DFT results

r²SCAN run on CaCO3 (space group Pnma, orthorhombic) finished: volume = 12.4 Å^3/atom [experiment: volume = 12.52 Å³/atom (diffraction)]
r²SCAN run on TlAuTe2 (space group P4/mbm) finished: volume = 33.0 Å^3/atom
r2SCAN+rVV10 run on TiRuAs (titanium ruthenium arsenide) (space group Ima2, orthorhombic) finished: volume = 14.7 Å^3/atom
r²SCAN run on U3SiB4 (space group Pmmm, orthorhombic) finished: volume = 12.9 Å^3/atom